Hg2OCl (P-1) was studied in HISS, where its calculated max. energy gap near E_F equals 3.319 eV and its calculated energy of the lowest unoccupied state relative to the highest occupied state equals 3.319 eV. Within hybrid DFT (HSE06), CaLaAgSe3 (Cmcm) is found to have a calculated max. energy gap near E_F of 2.206 eV and a calculated energy of the lowest unoccupied state relative to the highest occupied state of 2.206 eV. A neutral Cd interstitial in CdSn3Zn2O6 (Pm) (24-atom cell) was studied in HSE06+D3, where its calculated max. energy gap near E_F equals 0.733 eV and its calculated energy of the lowest unoccupied state relative to the highest occupied state equals 0.733 eV. A neutral Pb vacancy (site 2 of 2) in Pb3CdSeTe3 (Pmmm) (32-atom cell) was studied in B1WC (remark: doubtful), where its calculated max. energy gap near E_F equals 0.315 eV and its calculated energy of the lowest unoccupied state relative to the highest occupied state equals 0.315 eV. Sb substituting for Al in β-AgAlO2 (on 1 of 8 sublattice sites) was studied in HSE12, where its calculated max. energy gap near E_F equals 2.715 eV and its calculated energy of the lowest unoccupied state relative to the highest occupied state equals 2.715 eV. Measurements on undoped AgAlO2 (Pna21) find a band gap of 2.95 eV (powder). Nb substituting for Sc (site 1 of 2) in Sc2S3 (Fddd) (on 1 of 16 sublattice sites) was studied in r2SCAN+D3(BJ), where its calculated max. energy gap near E_F equals 0.776 eV and its calculated energy of the lowest unoccupied state relative to the highest occupied state equals 0.053 eV. As measured, undoped Sc2S3 (Fddd) has a band gap of 2.78 eV. MnSe (I-4m2) was studied in DFT-PBEsol, where its calculated max. energy gap near E_F equals 1.023 eV and its calculated energy of the lowest unoccupied state relative to the highest occupied state equals 1.023 eV. Measurements on MnSe (NaCl type, Fm-3m) find a band gap of 2.5 eV. Within r2SCAN+rVV10, ScGeSb3Te7 (P3m1) is found to have a calculated max. energy gap near E_F of 0.390 eV and a calculated energy of the lowest unoccupied state relative to the highest occupied state of 0.390 eV. Sr substituting for Mg in MgB4 (Pnma) (1 in 8) was studied in mBJ, where its calculated max. energy gap near E_F equals 0.443 eV and its calculated energy of the lowest unoccupied state relative to the highest occupied state equals 0.443 eV. A neutral vacant Li site (6-fold site) in Li4CdP2 (R-3m) (calculated in a cell of 28 atoms) was studied in DFT-PBEsol, where its calculated max. energy gap near E_F equals 0.571 eV and its calculated energy of the lowest unoccupied state relative to the highest occupied state equals 0.000 eV. In substituting for Pb in PbCdZn2Se4 (I-4) (on 1 of 4 sublattice sites) was studied in LMBJ, where its calculated max. energy gap near E_F equals 0.830 eV and its calculated energy of the lowest unoccupied state relative to the highest occupied state equals 0.000 eV. Within DFT (r2SCAN), P substituting for S (next to 3 Sn) in HfSn3S6Se2 (C2/m) (on 1 of 12 sublattice sites) is found to have a calculated max. energy gap near E_F of 0.339 eV and a calculated energy of the lowest unoccupied state relative to the highest occupied state of 0.339 eV.